CuCrHfSe<sub>4</sub> (space group P2/m, #10) by DFT (PBEsol) → volume 19.5 Å³ per atom
Mg<sub>2</sub>Fe<sub>2</sub>OF<sub>6</sub> (space group Fd-3m, #227) by PBE+U → energy of formation -2.83 eV per atom
MnNiSSe (space group Pmc2<sub>1</sub>, #26), -0.5% uniaxial strain along [100] by DFT (PBEsol) → density of states within about 0.2 eV of the Fermi level 0.427 states/eV per atom, spin polarisation near the Fermi level 77.70 %, largest spin moment on one atom 3.339 μB
Mg<sub>5</sub>HgSTe<sub>2</sub>Se<sub>3</sub> (space group Cm, #8), +2.4% biaxial strain in the (100) plane, other dimensions held by DFT (PBEsol) → hole mass (harmonic mean over directions) 0.398 m_e, energy relative to the unstrained cell 9.367 meV/atom, mean in-plane stress, positive in tension 2.150 GPa
cubic perovskite CsCdF₃, (001) in-plane biaxial strain of +2% by SevenNet-0 (machine-learned potential) (remark: without LO-TO splitting) → top optical phonon 352 cm⁻¹
calcite-type FeCO<sub>3</sub>, +2% biaxial strain in the (11-20) plane by DFT (PBEsol) → volume 9.6 Å³ per atom [lab value: unstrained FeCO3 (R-3c): volume = 9.76 Å³/atom (diffraction)]
Li<sub>2</sub>IrIn (space group F-43m, #216), at 5 GPa by DFT (r2SCAN) → density of states within about 0.2 eV of the Fermi level 0.285 states/eV per atom, mean Fermi velocity 8.594 10⁵ m/s
K<sub>5</sub>NaSe<sub>3</sub> (space group P-62m, #189), on the lattice of Rb5NaSe3 by DFT (r2SCAN) → calculated smallest direct gap 1.499 eV
Rh2Al5 (space group P63/mmc), +1% biaxial strain in the (10-10) plane by PET-MAD-S 1.6 (machine-learned potential) → energy relative to the unstrained cell 2.351 meV/atom, mean in-plane stress, positive in tension 2.420 GPa
CSi<sub>2</sub> (space group Cm, #8) by DFT (PBE) → volume 12.9 Å³ per atom
Ga<sub>2</sub>CS (space group R3m, #160) by DFT-LDA → mean electron mass 0.31 electron masses
LaFe<sub>3</sub>Si<sub>2</sub> (space group P6/mmm, #191), spins alternating (0001) planes by DFT (PBE) → volume 15.0 Å³ per atom
MoIr (space group P-6m2, #187) by PW91 → energy of formation -0.21 eV per atom
alpha-ZrSi (space group Pnma), +1.5% biaxial strain in the (010) plane by DFT (PBE) → volume 18.1 Å³ per atom [lab value: unstrained ZrSi (Pnma): volume = 17.41 Å³/atom (diffraction)]
Hg (space group P6<sub>3</sub>/mmc, #194) by DFT (PBE) (remark: doubtful: it relaxed to a cell whose proportions differ from the given one's by over 8%) → calculated band gap 0.39 eV [lab value: Hg (solid, R-3m): band gap = 0 eV (a metal, no gap)]
2H-Ag by PET-OMat-S (machine-learned potential) (remark: without LO-TO splitting) → top optical phonon 158 cm⁻¹
LiZnC<sub>12</sub> (space group P6/mmm, #191), +0.8% biaxial strain in the (11-20) plane by DFT (PBE) → calculated band gap 0.00 eV
In<sub>4</sub>Se<sub>3</sub>S (space group P3m1, #156) by PBE0@PBE → calculated smallest direct gap 1.699 eV
AgInS2 (space group I-42d), on the lattice of AgInSe2 by MACE-MPA-0+D3(BJ) (machine-learned potential) → lowest optical phonon at the zone centre (negative if imaginary) 41.46 cm⁻¹
AgCu<sub>2</sub>AuSn<sub>2</sub> (space group I4mm, #107) by DFT-LDA → density of states within about 0.2 eV of the Fermi level 0.314 states/eV per atom
Ga<sub>2</sub>Al<sub>3</sub>P<sub>5</sub> (space group R3m, #160) by BLYP → volume 22.1 Å³ per atom
hexagonal Li3Sb (space group P63/mmc) by GW (G₀W₀@PBE) → calculated smallest direct gap 2.523 eV [lab value: Li3Sb (Fm-3m): smallest direct gap = 3.1 eV (film, optical)]
AgP<sub>2</sub> (space group P2<sub>1</sub>/c, #14) by DFT (PBEsol) (remark: doubtful) → mean electron mass 0.39 electron masses
Cu<sub>2</sub>InAlO<sub>4</sub> (space group P-3m1, #164) by PBE+U+D3(BJ) → calculated band gap 1.49 eV
SrFe<sub>2</sub>ZrO<sub>6</sub> (space group P4/mmm, #123) by TPSS → net moment 0.22 μB per atom
AsSbSe<sub>3</sub> (space group R3m, #160) by DFT-LDA → elastic constant C44 37.14 GPa, Poisson's ratio (Hill average) 0.231
half-Heusler PdMnSb by DFT-LDA → net moment 1.33 μB per atom [lab value: saturation moment per atom = 1.32 μB (C1b)]
Co<sub>3</sub>Cu<sub>2</sub> (space group P3m1, #156), +1% biaxial strain in the (0001) plane by DFT (PBE) → density of states within about 0.2 eV of the Fermi level 0.840 states/eV per atom, spin polarisation near the Fermi level -60.16 %, largest spin moment on one atom 1.641 μB, energy relative to the unstrained cell 2.583 meV/atom, mean in-plane stress, positive in tension 3.599 GPa
CdHg<sub>3</sub>Te<sub>4</sub> (space group P-4m2, #115) by DFT (PBEsol) → lattice constant a 4.618 Å, lattice constant c 12.92 Å, density 7.378 g/cm³, mean distance to the nearest neighbour 2.816 Å, shortest distance from Cd to its first shell of neighbours 2.812 Å, longest distance from Cd to its first shell of neighbours 2.812 Å
2H-SnS<sub>2</sub> (space group P-3m1, #164) by PBE+D3(BJ) → elastic constant C33 29.44 GPa, elastic constant C44 11.01 GPa, Poisson's ratio (Hill average) 0.234 [lab value: C33 = 39 GPa (2H (also labelled 1T), trigonal berndtite, single crystal, 295 K, rho*v_L^2 from time-domain Brillouin scattering velocity)]
Al<sub>2</sub>SeS (space group P-6m2, #187), -1.2% biaxial strain in the (0001) plane by PBE+D3(BJ) → volume 22.5 Å³ per atom
HfZr<sub>2</sub>NbO<sub>8</sub> (space group R-3m, #166), at 5 GPa by DFT (PBEsol) → change in volume -1.801 %